The (112̄0) surface plane of Al₂BP₂As (P3m1, trigonal) (9.2-Å-thick slab) was studied in HSE06, where its computed Eg^dir equals 1.403 eV. HfSc₂Pt₂Ag₃ (Amm2, orthorhombic) was studied in r²SCAN+rVV10 (remark: doubtful: it includes the strain energy of another functional's geometry), where its ΔH_mix relative to Sc₃Pt₂Ag₃ (P6̄2m) and Hf₃Pt₂Ag₃ (P6̄2m) equals -5.516 meV per atom. Within PBEsol+DMFT, the (10-10) surface of Co5Ni (P-62m) (3.7 Å film) is found to have a largest local d moment surviving at long times in the paramagnet of 1.682 μB and a maximum short-time (τ = 0) d-shell moment of 1.899 μB. A neutral missing Ti atom (V_Ti) in B3 TiC (in the titanium-rich limit, using a cell of 54 atoms) was studied in GGA-PBEsol, where its E_form equals 8.3 eV. Cs₂AgBiI₄Br₂ (I4/mmm, tetragonal) was studied in GGA-PBEsol, where its computed bandgap energy equals 0.7 eV. Ta₉MoNb₂C₆ (Cm, monoclinic) (two solute atoms near each other) was studied in r²SCAN (remark: doubtful: the reference from which the result counts may be unsound), where its pair interaction energy E_int (negative values indicate attraction) equals 0.079 eV. A neutral missing Si atom (V_Si) (next to 3 Ge and 1 Sn) in Sn₄Ge₉Si₃ (P1, triclinic) (supercell size: 32 atoms) was studied in HSE06, where its computed highest occupied to lowest unoccupied eigenvalue gap equals 0.000 eV. Within r²SCAN, Ta at the Ti position (Ta_Ti) in TiPt₇ (C2/m, monoclinic) (sublattice concentration 1/4) is found to have an a of 5.561 Å, a b-axis lattice constant of 5.560 Å, a cell parameter along the c axis of 8.371 Å, an average nearest-neighbor distance at the 12-coordinate dopant site of 2.756 Å and a relative change in volume per atom of 0.521 %. Within HSE06, Sb at the Sn position (Sb_Sn) (site 2 of 2) in PbSn₄Te₅ (C2/m, monoclinic) (sublattice concentration 1/12) (remark: doubtful: it includes the strain energy of another functional's geometry) is found to have a ΔE_sub of 1.2 eV. The (100) surface plane of TaVSi (P4/nmm, tetragonal) (8.8-Å-thick slab) was studied in HSE06, where its computed bandgap energy equals 0.0 eV. Ti₈CO₄ (P4̄m2, tetragonal) was studied in GFN1-xTB (tight binding), where its electronic density of states near the Fermi level (within about 0.4 eV) equals 2.159 states/eV per atom. A neutral missing Gd atom (V_Gd) in Gd₂CuO₄ (Cmce, orthorhombic) (supercell size: 28 atoms) was studied in GGA-PBEsol, where its electronic density of states near the Fermi level (within about 0.4 eV) equals 0.517 states/eV per atom, its spin polarisation of the electronic states near the Fermi level equals 61.19 %, its cell spin magnetic moment equals 46.04 μB and its max. atomic spin moment ms equals 6.801 μB. PdNiZn5 (P4/mmm) was studied in r²SCAN, where its electronic density of states near the Fermi level (within about 0.4 eV) equals 0.342 states/eV per atom. The (100) surface plane of NbFe₄B₂ (Cmmm, orthorhombic) (5.0-Å-thick slab) was studied in GGA-PBEsol, where its net magnetic moment μ equals 0.8 Bohr magnetons per atom. YScIn₂N₄ (P4mm, tetragonal) was studied in PET-MAD-S 1.6+D3(BJ) (machine-learned potential), where its lowest zone-center optical phonon frequency (negative if imaginary) equals 109.2 cm^-1. Zn at the In position (Zn_In) in InBiO₄ (P2/c, monoclinic) (sublattice concentration 1/4) was studied in rev-vdW-DF2, where its computed highest occupied to lowest unoccupied eigenvalue gap equals 0.000 eV. Within r²SCAN, the (0001) surface plane of CrPt₃ (P6₃/mmc, hexagonal) (11.2-Å-thick slab) is found to have a net magnetic moment μ of 0.8 Bohr magnetons per atom. Within HISS, Mg3LaAl8 (P3m1) is found to have a second-order elastic constant C33 of 127.6 GPa, a second-order elastic constant C44 of 37.15 GPa and a Poisson's ratio from the Hill-averaged bulk and shear moduli of 0.274. A sheet of W2S3Se (Pc) (1 layer) was studied in HSE06+D3, where its cleaving energy equals 0.4 J/m². Within r²SCAN+D3(BJ), Al2B4N5P (R3) is found to have a heat of formation of -0.9 eV per atom. Ta substituting for Sc in MgScRhIn3 (Pmma) (1 in 4) was studied in GGA-PBEsol, where its electronic density of states near the Fermi level (within about 0.4 eV) equals 0.454 states/eV per atom. As at the C position (As_C) (site 5 of 8) in Zr₃Si₅C₈ (P3m1, trigonal) (sublattice concentration 1/24) was studied in r²SCAN, where its cell spin magnetic moment equals 1 μB and its max. atomic spin moment ms equals 0.146 μB. B2 PdMg was studied in EAM (force field), where its second-order elastic constant C11 equals 93.05 GPa, its second-order elastic constant C12 equals 102.1 GPa and its second-order elastic constant C44 equals 72.28 GPa. S substituting for Te (next to 4 Ag and 2 Bi) in Ag3BiTe4 (C2/m) (1 in 12) was studied in LDA, where its electronic density of states near the Fermi level (within about 0.4 eV) equals 0.425 states/eV per atom. The (001) surface of ScNiP (Pnma) (3.5 Å film) was studied in HSE06, where its computed bandgap energy equals 0.0 eV. A neutral missing Zn atom (V_Zn) (11-fold site) in Sr₂Ca₂Zn₃ (R3̄m, rhombohedral) (28-atom supercell, elemental reference states) was studied in r²SCAN, where its E_form equals 0.7 eV. Within GGA-PBEsol, CaMoO₄ (C2/m, monoclinic) is found to have a computed largest Eg near the Fermi energy of 3.981 eV and a computed highest occupied to lowest unoccupied eigenvalue gap of 3.981 eV. In experiments on CaMoO4 (I41/a), the band gap is 3.87 eV (powder, optical band gap). LiAgCu₄Ga₂S₈ (Amm2, orthorhombic) was studied in optPBE-vdW, where its electronic density of states near the Fermi level (within about 0.4 eV) equals 0.631 states/eV per atom. Within r²SCAN, a neutral missing C atom (Va_C) (next to 6 V) in VTiCN (R3m, rhombohedral) (32-atom supercell, elemental reference states) is found to have an E_form of -0.1 eV. Within HSE12s, the (100) surface plane of ScZr₂Ni₂ (P4/mbm, tetragonal) (3.6-Å-thick slab) is found to have a computed bandgap energy of 0.0 eV. Within LDA, Mg₃Pd₂In (P4/mmm, tetragonal) is found to have a computed bandgap energy of 0.0 eV. orthorhombic GdInO₃ was studied in SevenNet-0+D3(BJ) (machine-learned potential), where its heat of formation equals -2.6 eV per atom.